DFT results

Q: What does r2SCAN give for CoZn6Pd (P4/mmm) (at 5 GPa)?
A: The density of states within about 0.2 eV of the Fermi energy is 0.461 states/eV per atom.

Task: estimate the HSE06 result for cubic neptunium monosulfide (#221).
Answer: density of states within about 0.2 eV of the Fermi energy 1.232 states/eV per atom, spin polarization around the Fermi energy 93.61 % and largest atomic spin magnetic moment 4.119 μ_B
Experiment gives NpS (Fm-3m) an ordered moment of 0.9 μB (for Np, 4.2 K).

Q: What does LDA give for UPt2Sn (P63/mmc) (+2.4% biaxial strain in the (0001) plane, other dimensions held)?
A: The density of states within about 0.2 eV of the Fermi energy is 1.712 states/eV per atom, the spin polarization around the Fermi energy is 42.83 %, the largest atomic spin magnetic moment is 1.101 μ_B, the E_strain is 24.34 meV atom⁻¹ and the average in-plane normal stress (+ tensile, − compressive) is 7.338 GPa.

Q: What does TM give for tetragonal Hf2 Zn3 Zr1 (#123) (cell parameters taken from ZrTi2Zn3)?
A: The density of states within about 0.2 eV of the Fermi energy is 0.203 states/eV per atom.

Task: estimate the r2SCAN result for MnCoLi2 (P4/mmm).
Answer: density of states within about 0.2 eV of the Fermi energy 0.518 states/eV per atom, avg. Fermi velocity vF 3.827 10⁵ m/s, spin polarization around the Fermi energy -41.61 % and largest atomic spin magnetic moment 3.860 μ_B

Task: estimate the HSE06 result for Cd2SnCuS4 (Imm2).
Answer: density of states within about 0.2 eV of the Fermi energy 0.186 states/eV per atom

Task: estimate the HSE06 result for Cu2Sb-type manganese aluminum germanide (+0.5% [100] uniaxial strain).
Answer: density of states within about 0.2 eV of the Fermi energy 0.259 states/eV per atom, spin polarization around the Fermi energy -11.43 % and largest atomic spin magnetic moment 3.855 μ_B
As measured, unstrained MnAlGe (P4/nmm) has an ordered moment of 1.4 μB (powder, for Mn, neutron diffraction).

Q: What does LDA give for Cu2CdSnSe4 (Pmm2)?
A: The density of states within about 0.2 eV of the Fermi energy is 0.103 states/eV per atom.

Task: estimate the r2SCAN+SOC result for rhombohedral Ag1 Cu2 In4 (#166).
Answer: density of states within about 0.2 eV of the Fermi energy 0.345 states/eV per atom

Task: estimate the LDA result for rhombohedral Bi2 Ga1 Sb1 Te6 (#160).
Answer: density of states within about 0.2 eV of the Fermi energy 0.153 states/eV per atom

Task: estimate the rSCAN result for Fe6CN2 (P-31m) (at 20 GPa).
Answer: density of states within about 0.2 eV of the Fermi energy 0.863 states/eV per atom, spin polarization around the Fermi energy -56.95 % and largest atomic spin magnetic moment 1.754 μ_B

Task: estimate the PBEsol result for rhombohedral Hf4 Mo1 (#166).
Answer: density of states within about 0.2 eV of the Fermi energy 0.876 states/eV per atom

Task: estimate the r2SCAN result for orthorhombic Au3 Cu1 Eu2 Sn4 (#21).
Answer: density of states within about 0.2 eV of the Fermi energy 0.749 states/eV per atom, spin polarization around the Fermi energy 57.72 % and largest atomic spin magnetic moment 6.506 μ_B

Q: What does rVV10 give for PdTa2Te5Se (Cm)?
A: The density of states within about 0.2 eV of the Fermi energy is 0.241 states/eV per atom.

Q: What does r2SCAN give for rhombohedral Cu6 Pb1 (#166)?
A: The density of states within about 0.2 eV of the Fermi energy is 0.293 states/eV per atom.

Q: What does MS-PBEl give for rhombohedral Al4 B1 N4 P1 (#160) (1 GPa)?
A: The density of states within about 0.2 eV of the Fermi energy is 0.110 states/eV per atom.

Q: What does LDA give for MgIn2SnN4 (Pmm2)?
A: The density of states within about 0.2 eV of the Fermi energy is 0.030 states/eV per atom.

Task: estimate the mBEEF result for orthorhombic B2 C1 Y1 (#51) (cell parameters taken from UB2C).
Answer: density of states within about 0.2 eV of the Fermi energy 0.227 states/eV per atom

Task: estimate the HSE06 result for tetragonal Ni2 Pd2 Pt3 (#107) (cell parameters taken from Co2Pt3Ni2).
Answer: density of states within about 0.2 eV of the Fermi energy 0.523 states/eV per atom, spin polarization around the Fermi energy -52.44 % and largest atomic spin magnetic moment 0.981 μ_B

Q: What does r2SCAN give for rhombohedral Ag3 Rh1 Sr4 (#166)?
A: The density of states within about 0.2 eV of the Fermi energy is 0.531 states/eV per atom, the modulus of rigidity (Hill average) is 15.70 GPa, the VRH-averaged elastic modulus E is 41.13 GPa, the single-crystal elastic constant C11 is 55.60 GPa, the single-crystal elastic constant C12 is 27.31 GPa and the single-crystal elastic constant C13 is 24.55 GPa.

Q: What does HSE06 give for cubic O1 Ti3 Zr1 (#221)?
A: The density of states within about 0.2 eV of the Fermi energy is 0.460 states/eV per atom.

Q: What does LDA give for monoclinic Cu1 La2 Zn2 (#12)?
A: The density of states within about 0.2 eV of the Fermi energy is 0.764 states/eV per atom.

Q: What does PBEsol give for hexagonal In3 Pt1 Rh2 Y3 (#189) (remark: doubtful)?
A: The density of states within about 0.2 eV of the Fermi energy is 0.604 states/eV per atom.

Q: What does PBEsol give for monoclinic Co1 Ge1 Ni3 Si3 (#6) (cell parameters taken from CoPt3GeSi3)?
A: The density of states within about 0.2 eV of the Fermi energy is 0.402 states/eV per atom.

Task: estimate the r2SCAN result for orthorhombic Ce1 Pt1 (#63) (+3.6% [100] uniaxial strain).
Answer: density of states within about 0.2 eV of the Fermi energy 2.615 states/eV per atom, avg. Fermi velocity vF 1.580 10⁵ m/s, spin polarization around the Fermi energy 68.92 % and largest atomic spin magnetic moment 0.751 μ_B

Q: What does PBEsol give for tetragonal Ca2 Ge3 Li1 Pt4 (#115)?
A: The density of states within about 0.2 eV of the Fermi energy is 0.539 states/eV per atom, the single-crystal elastic constant C11 is 128.6 GPa, the single-crystal elastic constant C12 is 79.54 GPa, the single-crystal elastic constant C13 is 106.7 GPa, the single-crystal elastic constant C33 is 164.9 GPa and the single-crystal elastic constant C44 is 39.98 GPa.

Task: estimate the PBEsol result for Y2BiO2 (I4/mmm) (+3.6% uniaxial strain along [100]).
Answer: density of states within about 0.2 eV of the Fermi energy 0.126 states/eV per atom and uniaxial stress σ (positive in tension) 3.270 GPa

Q: What does BEEF-vdW give for orthorhombic Hf1 Ni1 Si3 (#65)?
A: The density of states within about 0.2 eV of the Fermi energy is 0.205 states/eV per atom.

Task: estimate the LDA result for tetragonal Ta5 W3 (#123).
Answer: density of states within about 0.2 eV of the Fermi energy 0.932 states/eV per atom

Task: estimate the PBEsol result for tetragonal Co1 La1 Sn6 (#123) (1.5 GPa).
Answer: density of states within about 0.2 eV of the Fermi energy 0.802 states/eV per atom

Task: estimate the LDA result for rhombohedral Cr2 Hf1 N5 Ti2 (#160) (+2.4% (0001) biaxial strain, out-of-plane dimension fixed).
Answer: density of states within about 0.2 eV of the Fermi energy 0.406 states/eV per atom, spin polarization around the Fermi energy 9.01 % and largest atomic spin magnetic moment 2.556 μ_B

Task: estimate the BEEF-vdW result for rhombohedral As1 Ga3 Te3 (#160) (1.5 GPa) (remark: doubtful: it relaxed to a cell whose proportions differ from the given one's by over 8%).
Answer: density of states within about 0.2 eV of the Fermi energy 0.087 states/eV per atom